Calculated properties

crystal, space group, case, method, remark, result, expt.
Nb, Fm-3m, -, LAK, -, mean atomic volume 20.0 Å^3/atom, Nb (Im-3m): volume 18.07 Å³/atom (diffraction)
Rb4TiPtBr12, P-3m1, -, HSE06, -, calculated energy gap 2.38 eV, -
PbSi5C3Ge3, P3m1, -, LDA, doubtful: it includes the strain energy of another functional's geometry, ΔH_f 0.50 eV/atom, -
Al5InSb6, P31m, +1% biaxial strain in the (0001) plane, LDA, without LO-TO splitting, highest Γ-point phonon frequency 315 cm⁻¹, -
WSSe, -, "sheet, -1.5% biaxial strain in its plane", HSE06, -, calculated energy gap 2.32 eV, -
VSiCSn, P3m1, -, LDA, doubtful: it includes the strain energy of another functional's geometry, ΔH_f 0.60 eV/atom, -
LuInGa2O6, R3, "+1.6% biaxial strain in the (0001) plane, other dimensions held", GGA-PBEsol, -, nearest-neighbor distance averaged over all atoms 2.016 angstrom; distance from lutetium to the closest atom in its first coordination shell 2.156 angstrom; maximum first-shell Lu–neighbour separation r_max 2.283 angstrom, -
Co3PtGeSi3, R3, -, r²SCAN, -, density of states N(E) averaged over approximately E_F ± 0.2 eV 0.442 states/eV per atom, -
MgIn2GeO6, P-6m2, at 8 GPa, HSE06@PBE, -, calculated energy gap 1.70 eV, -
ordered In0.25Ga0.5Al0.25P, Amm2, -1% biaxial strain in the (100) plane, MACE-MPA-0 (machine-learned potential), -, mean atomic volume 22.0 Å^3/atom, -
Cd3STe2, P-3m1, -, MACE-MPA-0 (machine-learned potential), -, ΔH_f -0.34 eV/atom, -
hübnerite (MnWO4), -, +4.5% biaxial strain in the (100) plane, GGA-PBEsol, -, maximum first-shell W–neighbour separation r_max 2.155 angstrom; strain perpendicular to the (100) plane -4.313 %, -
ordered Ta0.5Nb0.5C, P4/mmm, "+1.5% biaxial strain in the (110) plane, other dimensions held", GGA-PBEsol, -, density of states N(E) averaged over approximately E_F ± 0.2 eV 0.342 states/eV per atom; ⟨v_F⟩ 8.450 10⁵ m/s; strain-induced change in total energy 11.86 meV per atom; average in-plane stress (tensile positive) 11.98 GPa, -
InS, -, "2D slab, on the lattice of InSe", GGA-PBE, -, valence band maximum below the vacuum level 6.13 eV, -
marcasite-type FeSe2, Pnnm, -, GGA-PBE, -, ΔH_f -0.36 eV/atom, formation enthalpy -108.7 kJ/mol (298 K)
Ge3SiO8, R-3, -3% biaxial strain in the (10-10) plane, r²SCAN, -, mean atomic volume 8.0 Å^3/atom, -
GeSc2Se2Te2, Imm2, -3.6% uniaxial strain along [001], GGA-PBE, -, unit cell dimension a 5.725 angstrom; b-axis length 5.809 angstrom; lattice parameter c 10.94 angstrom; calculated density 5.253 g cm⁻³; nearest-neighbor distance averaged over all atoms 2.685 angstrom; distance from selenium to the closest atom in its first coordination shell 2.570 angstrom, -
Pt3NiGe2Si2, Pm, -1.2% biaxial strain in the (001) plane, GGA-PBE, -, unit cell dimension a 5.592 angstrom; b-axis length 3.551 angstrom; lattice parameter c 6.122 angstrom; calculated density 11.55 g cm⁻³; nearest-neighbor distance averaged over all atoms 2.436 angstrom; distance from nickel to the closest atom in its first coordination shell 2.384 angstrom, -
ordered CoNiGe0.5Si1.5, Pm, -, PET-OMat-S (machine-learned potential), -, mean atomic volume 12.3 Å^3/atom, -
Cd3SSeTe, Cm, Cm order with 57% unlike pairs, GGA-PBE, doubtful: it includes the strain energy of another functional's geometry, ΔH_f -0.56 eV/atom, -
Ga2AlAs3, P3m1, -1.5% biaxial strain in the (0001) plane, GFN1-xTB (tight binding), -, mean atomic volume 22.7 Å^3/atom, -
Zn3Sb2, P42/nmc, -, r²SCAN, -, mean atomic volume 24.7 Å^3/atom, -
GeSi2N4, P21/m, -0.5% uniaxial strain along [001], GGA-PBE, -, mean atomic volume 11.3 Å^3/atom, -
ordered Sn0.2Si0.8C, R3m, +2.4% biaxial strain in the (11-20) plane, GGA-PBEsol, -, orientationally averaged effective hole mass (harmonic average) 0.571 m_0; strain-induced change in total energy 19.05 meV per atom; average in-plane stress (tensile positive) 10.86 GPa, -